Crystal, Symmetry, Functional, Estimated Stokes shift of Ce³⁺ [eV], Estimated width of each of Ce³⁺'s two emission bands at 300 K [meV]
Li₄Sr₃CaGa₃AlN₈, P-1, an estimate of Ce³⁺'s light (r²SCAN+U ΔSCF and a learned potential's force constants), 0.22, 201
Ba₂SnS₄, P2₁/c, an estimate of Ce³⁺'s light (PBEsol ΔSCF and a learned potential's force constants), 0.53, 284
vaterite lutetium orthoborate, C2/c, an estimate of Ce³⁺'s light (r²SCAN+U ΔSCF and a learned potential's force constants), 0.23, 205
Sr3MgHfSi3O12, Ia-3, an estimate of Ce³⁺'s light (PBEsol ΔSCF and a learned potential's force constants), 0.26, 218